We ran PBE+D3(BJ) on a neutral missing In atom (v_In) in indium monotelluride [P6₃/mmc, no. 194] (Te-rich environment, 32 atoms per supercell) and found that its E_form is 1.32 eV. We ran rev-vdW-DF2 on BiSnSbTe₄ [R3m, no. 160] and found that its lattice parameter a is 4.402 Å, its lattice constant c is 41.71 Å, its ρ_calc is 6.831 g/cc, its average nearest-neighbour interatomic distance is 3.097 Å and its mean interlayer distance is 13.90 Å. When the (11-20) surface of CaCN2 [R-3m] (7.4 Å film) is calculated with r²SCAN, the IP is 4.72 eV. When PtRuO₄ [Cmmm, no. 65] is calculated with MACE-MPA-0 (machine-learned potential), the enthalpy of formation is -0.89 eV/atom. We ran HSE06 on Ag replacing Cd (Ag_Cd) in Al₂CdSO₃ [R3̄m, no. 166] (1 out of 4) and found that its calculated largest energy gap near the Fermi level is 1.665 eV, its calculated HOMO-LUMO gap is 0.627 eV, its net spin magnetization integrated over the cell is 0.979 μ_B and its largest atomic spin magnetic moment is 0.281 μ_B. We ran PBE on a (112̄0)-oriented surface of CuAgBr₂ [R3m, no. 160] (6.3 Å thick film) and found that its calculated lowest direct bandgap is 1.728 eV. When a neutral missing N atom (v_N) (next to 3 Ge and 1 Si) in Ge₅SiN₈ [R3̄m, no. 166] (28-site supercell) is calculated with PBEsol, the mean outward NN displacement Δr around the defect is -0.004 Å and the largest host-atom relaxation distance is 0.159 Å. We ran PET-OMat-S+D3(BJ) (machine-learned potential) on Al₂In₃P₄Sb [Cm, no. 8] and found that its volume is 24.7 A^3/atom. We ran PBE on a neutral Nb vacancy in Ti2NbN3 [Immm] (30-atom cell) and found that its mean outward NN displacement Δr around the defect is 0.023 Å and its largest host-atom relaxation distance is 0.150 Å. When a (101̄0)-oriented surface of AgKBr₂ [P3̄m1, no. 164] (3.7 Å thick film) is calculated with HSE06@PBE, the calculated lowest direct bandgap is 3.712 eV. When a (100)-oriented surface of PtTiSi₂ [Pmn2₁, no. 31] (4.0 Å thick film) is calculated with PBEsol, the work function Φ is 4.63 eV. We ran r²SCAN on CuNaSe [P4/nmm, no. 129] and found that its volume is 18.6 A^3/atom. When it is measured, the volume is 19.11 Å³/atom (diffraction). We ran PBE on a neutral Sb-on-Ag antisite in Mg2AgCuSb2 [R3m] (24-atom cell) and found that its mean outward NN displacement Δr around the defect is 0.162 Å and its largest host-atom relaxation distance is 0.419 Å. We ran PBE on a (100)-oriented surface of AlGa₂NP₂ [Imm2, no. 44] (5.5 Å thick film) and found that its specific surface energy is 0.93 J/m2. We ran r²SCAN on a (112̄0)-oriented surface of Mg₂PCl [P6̄m2, no. 187] (11.2 Å thick film) and found that its CBM depth below vacuum is 3.04 eV. When Au₄O₃S₃ [C2, no. 5] is calculated with MACE-MPA-0 (machine-learned potential), the volume is 18.0 A^3/atom. When a (100)-oriented slab of Ga₃Ti (~8 Å thick, outermost Ga replaced by Al) is calculated with PBEsol, the density of electronic states g(E) within roughly 0.2 eV on either side of the Fermi level is 0.738 states/eV per atom. When a (101̄0)-oriented surface of wurtzite aluminum phosphide [P6₃mc, no. 186] (13.4 Å thick film) is calculated with optB88-vdW, the calculated lowest direct bandgap is 2.008 eV. Experimentally, bulk AlP (F-43m) has a smallest direct gap of 3.6 eV (298 K, at zone centre). We ran WC on a (112̄0)-oriented surface of Cd₂SeTe [P3m1, no. 156] (4.5 Å thick film) and found that its IP is 5.56 eV. We ran SevenNet-l3i5+D3(BJ) (machine-learned potential) on a (010)-oriented surface of Sb₄Se₃Te₃ [C2/m, no. 12] (6.2 Å thick film) and found that its specific surface energy is 0.56 J/m2. We ran PBE on a neutral O interstitial (Oᵢ) in ZnMg₂STe₂ [P3m1, no. 156] (24-atom supercell, elemental reference states) (remark: doubtful: a reported test of magnetic order or of stability may not show what is said of it) and found that its E_form is -2.29 eV. We ran HSE06 on beta-sodium borohydride [P4₂/nmc, no. 137] and found that its calculated band-gap energy is 7.54 eV. When a (112̄0)-oriented surface of Si₂CGe [P3m1, no. 156] (5.1 Å thick film) is calculated with PBEsol, the density of electronic states g(E) within roughly 0.2 eV on either side of the Fermi level is 0.433 states/eV per atom. We ran r²SCAN on In₆PAs₃Sb₂ [P3m1, no. 156] and found that its density of electronic states g(E) within roughly 0.4 eV on either side of the Fermi level is 0.430 states/eV per atom.